First-principles data

| Formula | Symmetry | System | Method | Calculated band gap Eg [eV] | experimental value |
|---|---|---|---|---|---|
| In₃Al₂P₃Sb₂ | Cm | - | HSE | 1.18 | - |
| B3PAsSb | Cm | (010) surface, 6.8 Å film | HISS+SOC | 1.64 | - |
| YTiIr₂Al intermetallic | I4̄m2 | (1 0 0) surface, 4.0 Å film | HSE | 0.00 | - |
| SiP | R3m | isolated sheet, 1 layer | HSE12 | 2.42 | bulk SiP (Cmc21): band gap 1.71 eV |
| lithium copper oxide (Li₅CuO₄) | - | (100)-oriented slab, about 10 Å thick (on the ordered crystal's own axes), with K for the outermost Li | HSE | 1.04 | - |
| zirconium iridium germanide (ZrIrGe) | Pnma | - | HSE | 0.00 | band gap 0 eV (a metal, no gap) |
| lutetium zirconium oxide (Lu₂Zr₂O₇) | C2/m | - | EV93 | 4.87 | - |
| MnFe₃PtPd intermetallic | - | (110)-oriented slab, about 8 Å thick (on the ordered crystal's own axes), with Ni for the outermost Mn | HSE12 | 0.00 | - |